First-principles data

(001) Li4NH surface in #88, 9.8-Å-thick slab by rSCAN (remark: doubtful: it includes the strain energy of another functional's geometry) → surface energy γ 0.88 J m-2
InSbSe3, sheet by vdW-DF-cx (remark: doubtful) → ionization potential (IP) 5.87 eV
(11-20) MgSnN2 surface in #160, 6.8-Å-thick slab by DFT (PBEsol) → calculated Eg^dir 0.425 eV; vs observed: bulk MgSnN2 (alloy, Fm-3m): band gap = 2.3 eV
(100) orthorhombic Ni3Sn2 surface, 10.6-Å-thick slab by DFT (PBEsol) → surface energy γ 1.57 J m-2
GeSiO4 in #5, N at the O position (site 2 of 5), sublattice concentration 1/24 by HSE06@PBE (remark: doubtful) → calculated maximum gap around the Fermi energy 3.228 eV
(11-20) Si2CGe surface in #156, 5.2-Å-thick slab by PBEsol+D3(BJ) → work function 4.96 eV
InGaSSe, 2D sheet by r2SCAN meta-GGA (remark: doubtful) → EA 3.86 eV
YAl3O6 in #146 by MACE-MPA-0+D3(BJ) (machine-learned potential) → cell volume per atom 9.7 Å3/atom
SnHfSi2O8 in #65 by DFT (PBE) → calculated VBM–CBM gap 2.58 eV
(11-20) LiCrSSe surface in #160, 7.2-Å-thick slab by DFT (PBE) → surface energy γ 0.75 J m-2
rock-salt SnSe in Fm-3m, (001) surface, 9.0 Å film by r2SCAN meta-GGA → surface energy γ 0.26 J m-2
Y2Sc2In3N7 in #44 by r2SCAN meta-GGA → a-axis length 3.317 Å, b 4.739 Å, c-axis length 22.96 Å
Ge, substitutional P dopant, sublattice concentration 1/54 by PET-OMAD-S (machine-learned potential) → energy of substitution 0.33 eV
zinc-blende InAs in F-43m, (110) surface, 10.9 Å film by PET-MAD-S 1.6 (machine-learned potential) → surface energy γ 0.57 J m-2; vs observed: surface energy = 0.43 J/m² (single crystal, (110) face, indentation)
GeSi3 in #10, neutral vacant Si site (next to 4 Si), 32 atoms/cell by DFT-LDA (remark: doubtful: the moment doesn't fit the electron count, so bands are partly filled on this k-mesh) → net magnetic moment of the simulation cell (spin only) 0.502 μ_B, max. atomic spin moment ms 0.228 μ_B
InGa2Al2Sb5 in #160 by r2SCAN meta-GGA (remark: doubtful: it includes the strain energy of another functional's geometry) → heat of formation -0.22 eV atom⁻¹
WMoSe3Te in #12, 2D sheet, N = 2 layers by vdW-DF2 → direction-averaged hole mass mh (harmonic mean) 1.138 mₑ
TiTa2NbAl12 in #47, neutral Ta-on-Al antisite (site 6 of 6), pure-element reservoirs, 32-atom supercell by AM05 (remark: doubtful: it includes the strain energy of another functional's geometry) → E_f 1.43 eV
Sc3AlN4 in #139 by DFT (PBEsol) → cell volume per atom 10.6 Å3/atom
ZnPbCl6, 2D sheet by rSCAN → ionization potential (IP) 8.41 eV
SnSi5 in P3m1, (11-20) surface, 4.0 Å film, hydrogen-capped by r2SCAN meta-GGA → EA 2.90 eV
Ca6As3Br2Cl in #157 by DFT (PBEsol) → me* 0.29 mₑ
ScInAl2N4 in #82, Pb at the In position, -1% biaxial strain in the (001) plane, 1/4 doping by DFT (PBE) (remark: doubtful) → net magnetic moment of the simulation cell (spin only) 0.054 μ_B, max. atomic spin moment ms 0.010 μ_B
zinc-blende SiGe in F-43m, (110) surface, 13.7 Å film, hydrogen-capped by DFT-LDA → EA 3.73 eV
(010) ZrTiSi2 surface in #31, 13.5-Å-thick slab by r2SCAN meta-GGA → surface energy γ 2.54 J m-2
ZrPI in #156, 2D sheet, 1L by AM05 (remark: doubtful: it includes the strain energy of another functional's geometry) → heat of formation -0.89 eV atom⁻¹
SnSiGe2 in #44 by DFT (PBE) → heat of formation 0.08 eV atom⁻¹
Si3GeO8 in #5 by r2SCAN meta-GGA → direction-averaged hole mass mh (harmonic mean) 2.402 mₑ, mixing energy relative to SiO2 and GeO2 in the P41212 structure 5.693 meV/atom
WIr2 in #227 by PET-OMat-S (machine-learned potential) → cell volume per atom 15.7 Å3/atom
Sn3S5Se in Cm, sheet, 1 layer by DFT-LDA (remark: doubtful) → EA 5.30 eV
(100) Ti3Nb surface in #139, 5.9-Å-thick slab by DFT (PBEsol) → mean distance to the closest neighbouring atom 2.683 Å, film thickness t from the outermost nuclear positions 3.731 Å, minimum nearest-neighbour distance 2.662 Å
Ga2Al3As4Sb in #8, Si at the Ga position (next to 1 As and 3 Sb), sublattice concentration 1/6 by DFT (PBEsol) (remark: doubtful) → energy of substitution 1.12 eV